DFT results

1. AgNCO in Cmcm, No. 63: HSE06+D3(BJ) calculated E<sub>g</sub> 3.5 eV [expt.: optical gap 4.0 eV (optical)]
2. hexagonal magnesium diboride, under +4.5% shear between [1-100] and [11-20]: WC calculated E<sub>g</sub> 0.0 eV [expt.: unstrained MgB2 (P6/mmm): band gap 0 eV (a metal, no gap)]
3. Rb<sub>2</sub>MgI<sub>3</sub>Cl in Immm, No. 71: EV93 calculated E<sub>g</sub> 3.6 eV
4. Cs<sub>3</sub>Ag<sub>2</sub>Br in P4/mmm, No. 123: SCAN calculated E<sub>g</sub> 0.7 eV
5. Ru3Al2Sn in P-3m1: optB88-vdW calculated E<sub>g</sub> 0.0 eV
6. Ta<sub>2</sub>Mo<sub>2</sub>CN<sub>3</sub> in Pmm2, No. 25: HSE12s calculated E<sub>g</sub> 0.0 eV
7. LuNiGa in P-6m2, No. 187: PBEsol+DMFT calculated E<sub>g</sub> 0.0 eV
8. SbS in P-3m1, No. 164: vdW-DF3-opt1 calculated E<sub>g</sub> 0.0 eV
9. Cd<sub>3</sub>ZnSTe<sub>3</sub> in P3m1, No. 156: hybrid DFT (HSE06) calculated E<sub>g</sub> 1.2 eV
10. lutetium sesquioxide (Lu<sub>2</sub>O<sub>3</sub>) in Pbcn, No. 60: hybrid DFT (HSE06) calculated E<sub>g</sub> 5.9 eV [expt.: Lu2O3 (cubic, Ia-3): band gap 5.8 eV]
11. TiW<sub>2</sub>C<sub>2</sub> in Immm, No. 71, fixed TiV<sub>2</sub>C<sub>2</sub> cell: DFT-PBEsol calculated E<sub>g</sub> 0.0 eV
12. SrYAu<sub>2</sub>Zn<sub>2</sub> in C2/m, No. 12: hybrid DFT (HSE06) calculated E<sub>g</sub> 0.0 eV
13. AuAgIn<sub>3</sub>Sn in Pmm2, No. 25, under an applied pressure of 1.5 GPa: DFT (LDA) calculated E<sub>g</sub> 0.0 eV
14. Cd<sub>3</sub>Be<sub>2</sub>S<sub>4</sub>Se in R3m, No. 160: SG4 calculated E<sub>g</sub> 0.7 eV
15. YZrZn2 in P4/mmm: DFT (LDA) calculated E<sub>g</sub> 0.0 eV
16. LaCu2Al in R-3m: DFT (r2SCAN) calculated E<sub>g</sub> 0.0 eV
17. Hf3S5Te in P31m: hybrid DFT (HSE06) calculated E<sub>g</sub> 1.5 eV
18. LaScV<sub>2</sub>O<sub>8</sub> in I-4m2, No. 119: hybrid DFT (HSE06) calculated E<sub>g</sub> 4.2 eV
19. SrFeCoSi<sub>2</sub> in I-4m2, No. 119, (001) plane strained biaxially by +1.5%: hybrid DFT (HSE06) calculated E<sub>g</sub> 0.0 eV
20. Rb<sub>2</sub>SiP<sub>2</sub> in Ibam, No. 72, fixed K<sub>2</sub>SiP<sub>2</sub> cell: r2SCAN0 calculated E<sub>g</sub> 2.9 eV
21. SrAu<sub>2</sub>Al<sub>3</sub> in P6/mmm, No. 191: hybrid DFT (HSE06) calculated E<sub>g</sub> 0.0 eV
22. SiH<sub>3</sub>I in Pmn2<sub>1</sub>, No. 31: DD-r2SCANH calculated E<sub>g</sub> 6.6 eV
23. BeAg2SnTeSe3 in P1, triclinic: hybrid DFT (HSE06) calculated E<sub>g</sub> 1.4 eV
24. HgZn3Se2Te2 in P3m1: N12 calculated E<sub>g</sub> 0.0 eV